Benchmark for KNd(SO4)2 (P21/c)

Volume. Calculations give 13.71 Å³/atom with r2SCAN meta-GGA. In the lab it is 13.61 Å³/atom (diffraction).